DFT (r2SCAN) gives orthorhombic Cd$_{2}$STe (Pmn2$_{1}$, #31) an average volume per atom of 30 Å³ per atom.

DFT (r2SCAN) gives tetragonal BiKSr (P4/nmm, #129) an average volume per atom of 46 Å³ per atom.

DFT (r2SCAN) gives trigonal Cd$_{2}$S$_{2}$SeSn (P3m1, #156) an average volume per atom of 23 Å³ per atom.

In experiments on Be2N2Sr (I4/mcm), the volume is 11.93 Å³/atom (diffraction). PET-OMat-S (machine-learned potential) predicts that tetragonal Be$_{2}$N$_{2}$Sr (I4/mcm, #140) has an average volume per atom of 12 Å³ per atom.

In experiments on PdTi (Pm-3m), the volume is 16.08 Å³/atom (diffraction). EAM (force field) predicts that orthorhombic PdTi martensite has an average volume per atom of 17 Å³ per atom.

DFT (PBEsol) gives tetragonal CdGeNa$_{2}$O$_{4}$ (I$\bar{4}$, #82) an average volume per atom of 15 Å³ per atom.

HISS gives In2BiS (Fddd) an average volume per atom of 26 Å³ per atom.

PET-OMat-S (machine-learned potential) predicts that tetragonal Si$_{2}$WZr$_{2}$ (P4/mbm, #127) has an average volume per atom of 17 Å³ per atom.

DFT (r2SCAN) gives tetragonal Ag$_{4}$Mg$_{2}$Sr (I4/mmm, #139) an average volume per atom of 21 Å³ per atom.

DFT (PBEsol) predicts that orthorhombic Al$_{5}$P$_{3}$Sb$_{2}$ (Imm2, #44) has an average volume per atom of 24 Å³ per atom.

DFT (PBEsol) gives monoclinic Co$_{3}$Ge$_{4}$NbNiW$_{3}$ (Pm, #6) an average volume per atom of 13 Å³ per atom.

Experiment gives LaOCl (P4/nmm) a volume of 19.46 Å³/atom (diffraction). PBEsol+U gives tetragonal lanthanum oxide chloride (P4/nmm, #129) an average volume per atom of 19 Å³ per atom.